tetragonal InS (indium monosulfide) [I4/mcm], under uniaxial strain of -1.5% in the [110] direction by DFT (LDA) => volume 23.1 Å3/atom; vs lab value: unstrained InS (Pnnm): volume 23.29 Å³/atom (diffraction)
tetragonal ScBiAl2O6 [I-42m] by SevenNet-0 (machine-learned potential) => volume 10.3 Å3/atom
orthorhombic Mo3Ge2Si4 [Fmm2] by MACE-MPA-0 (machine-learned potential) => volume 14.1 Å3/atom
α-Ti [P63/mmc], -1.6% biaxial strain in the (10-10) plane by MEAM (force field) => volume 17.3 Å3/atom; vs lab value: unstrained Ti (P63/mmc): volume 17.64 Å³/atom (diffraction)
tetragonal SrRuO3 (SRO) [I4/mcm], ε_biax = -2.4% in the (001) plane by DFT-PBE => volume 12.1 Å3/atom; vs lab value: unstrained SrRuO3 (Pnma): volume 12.08 Å³/atom (diffraction)
MoReS4 [P-6m2] by rev-vdW-DF2 => volume 17.6 Å3/atom
orthorhombic Cd3Se2Te [Cmc2_1], ε_biax = +1% in the (010) plane by SevenNet-l3i5+D3(BJ) (machine-learned potential) => volume 31.0 Å3/atom
kesterite CZTSe [I-4] by PW91 => volume 24.1 Å3/atom; vs lab value: Cu2ZnSnSe4 (I-42m): volume 22.93 Å³/atom (diffraction)
Hg3SSeTe [P3m1], -0.8% biaxial strain in the (0001) plane by PET-OMat-S (machine-learned potential) => volume 31.2 Å3/atom
wurtzite gallium arsenide by DFT-PBEsol => volume 23.0 Å3/atom; vs lab value: GaAs (F-43m): volume 22.59 Å³/atom (diffraction)
GeSi3 [C2/m], +1.5% uniaxial strain along [100] by GFN1-xTB (tight binding) => volume 22.7 Å3/atom
tetragonal Sn2GeSi [P-4m2], under uniaxial strain of +0.5% in the [110] direction by DFT-r2SCAN => volume 28.0 Å3/atom
rhombohedral Sc2Co17B3 [R-3m] by DFT-PBE => volume 11.5 Å3/atom
rhombohedral InAl3P4 [R3m], ε_biax = +1.5% in the (10-10) plane by PET-MAD-S 1.6+D3(BJ) (machine-learned potential) => volume 21.9 Å3/atom
orthorhombic Mn2Au [Cmcm] by PET-OMat-S (machine-learned potential) (remark: doubtful: it relaxed to a cell whose proportions differ from the given one's by over 8%) => volume 15.3 Å3/atom; vs lab value: Mn2Au (I4/mmm): volume 15.76 Å³/atom (diffraction)
Cu2AsBr [P3m1], +3% uniaxial strain along [11-20] by SevenNet-0 (machine-learned potential) => volume 20.7 Å3/atom